Calculated properties

GGA-PBEsol predicts that cubic ZrTa3C4 (space group Pm-3m) has a density of states within about 0.4 eV of the Fermi level of 0.298 states/eV per atom, a shear modulus (Hill average) of 226.9 GPa, a Young's modulus (Hill average) of 549.8 GPa, an energy of mixing from ZrC and TaC in the Fm-3m structure of -6.904 meV/atom, a Poisson's ratio (Hill average) of 0.211 and a longitudinal speed of sound in a polycrystal of 7.039 km/s. PBE0 predicts that a neutral Na vacancy (site 1 of 2) in KNa4Cl5 (space group Immm) (30-atom cell) has a theoretical widest gap near the Fermi level of 6.336 eV, a theoretical gap between filled and empty levels of 0.000 eV, a net spin moment of the cell of 1 μB and a largest spin moment on one atom of 0.129 μB. PET-OMat-S (machine-learned potential) predicts that a (0001)-oriented hexagonal Fe3Sn surface (space group P63/mmc) (8.5 Å thick) has a surface energy of 1.4 J/m2. r²SCAN predicts that rhombohedral TaAsCl (space group R3m) has a theoretical band gap of 0.0 eV. GGA-PBEsol gives a (0 0 1)-oriented rutile OsO2 surface (11.2 Å thick) a density of states within about 0.2 eV of the Fermi level of 0.401 states/eV per atom. PBE+D3(BJ) predicts that a nanosheet of hexagonal WS2 (space group P63/mmc) (1-layer) has an ionization energy of 5.7 eV. Measurements on WS2 (R3m) find an ionisation energy of 5.74 eV (film, 1 layer). GGA-PBEsol gives a sulfur substitutional on iodine in a sheet of CdI2 (+1% in-plane biaxial strain, 7.14% S doping) a net spin moment of the cell of 1 μB and a largest spin moment on one atom of 0.346 μB. PBE+D3(BJ) gives a nanosheet of trigonal HfSSe (space group P-3m1) (4L) a theoretical band gap of 0.6 eV.